crystal	symmetry	system	method	remark	result	measured
Sb2SeTe2	-	sheet, +3% uniaxial strain along a shortest lattice vector, other dimensions held	HSE06@PBE	-	calculated direct gap Eg,dir 1.163 eV	-
ZrSiC2	P6_3mc, hexagonal	+3% biaxial strain in the (0001) plane, other dimensions held	GW (G0W0 from PBEsol)	-	calculated direct gap Eg,dir 1.329 eV	-
ordered In0.8Al0.2As	Cm, monoclinic	+3% uniaxial strain along [010]	r²SCANh	-	calculated direct gap Eg,dir 0.862 eV	-
InGaAl2N4	P3m1, trigonal	-	BLYP	-	calculated direct gap Eg,dir 1.378 eV	-
ordered Mg0.25Zn0.75O	P3m1, trigonal	-2.4% biaxial strain in the (11-20) plane	DFT-PBEsol	-	calculated direct gap Eg,dir 1.119 eV	Mg0.25Zn0.75O (alloy, wurtzite, P63mc): band gap 3.8 eV (film, 300 K, optical absorption)
orthorhombic perovskite potassium metaniobate	-	+4.5% shear strain between [001] and [010]	PBE+D2	-	calculated direct gap Eg,dir 2.782 eV	-
thallium gallium selenide (TlGaSe2)	I4/mcm, tetragonal	-	DFT-r2SCAN	-	calculated direct gap Eg,dir 0.849 eV	-
ScPb2TaO6	Pmm2, orthorhombic	+1% uniaxial strain along [001]	DFT-r2SCAN	-	calculated direct gap Eg,dir 3.215 eV	-
Cd2SeTe	P3m1	-	GW (G0W0 from PBEsol)	-	calculated direct gap Eg,dir 0.800 eV	-
2H-Si0.5Ge0.5	-	-	DFT-r2SCAN	-	calculated direct gap Eg,dir 0.767 eV	-
ordered ZnS0.2Te0.8	R3m, rhombohedral	-	DFT (LDA)	-	calculated direct gap Eg,dir 0.543 eV	-
BaCaTi2O6	P4/mmm, tetragonal	-	AM05+U	-	calculated direct gap Eg,dir 2.719 eV	-
ordered GaSe0.5S0.5	-	sheet, -1% biaxial strain in its plane	DFT-PBE	-	calculated direct gap Eg,dir 2.292 eV	-
wurtzite cadmium monosulfide	P6_3mc, hexagonal	-	DFT-PBEsol	-	calculated direct gap Eg,dir 1.085 eV	band gap 2.42 eV
Mg2CdZnO4	P4/mmm	-3% biaxial strain in the (001) plane	DFT-HSE06	-	calculated direct gap Eg,dir 4.089 eV	-
antiperovskite Ca3SnO	Pm-3m, cubic	+1.2% shear strain between [001] and [110]	HSEsol	-	calculated direct gap Eg,dir 0.344 eV	-
zirconium orthogermanate (ZrGeO4)	Cmmm, orthorhombic	-	PBE+U	-	calculated direct gap Eg,dir 1.322 eV	-
ordered Sn0.5Si0.5O2	Cmmm, orthorhombic	-	r²SCANh	-	calculated direct gap Eg,dir 3.415 eV	-
SnBiSbSe4	R3m, rhombohedral	-	rev-vdW-DF2	doubtful: the gap is so narrow that the bands may be crossed or inverted	calculated direct gap Eg,dir 0.133 eV	-
Li2Pb2Mg2O5	P-3m1, trigonal	-	HSE06@PBE	-	calculated direct gap Eg,dir 1.173 eV	-
H2PbFe2As2O10	C2/m	spins alternating (110) planes	HSEsol	-	calculated direct gap Eg,dir 3.167 eV; largest atomic spin magnetic moment 4.021 μB	-
K2PdC2	P-3m1	on the lattice of Rb2PdC2	DFT-PBEsol	-	calculated direct gap Eg,dir 1.260 eV	unstrained K2PdC2 (P-3m1): smallest direct gap 2.55 eV (powder, diffuse reflectance)
ordered Ga0.5Al0.5N	R3m, rhombohedral	-	HSE06@PBE	-	calculated direct gap Eg,dir 4.028 eV	-
SnSb2Te4	-	sheet	DFT (LDA)	-	calculated direct gap Eg,dir 0.738 eV	-